## CsKNiC4N4 (C2/c, no. 15)
r²SCAN results
volume per atom: 19.5 Å3/atom
measured: CsKNiC4N4 (P-1): volume 21.97 Å³/atom (diffraction)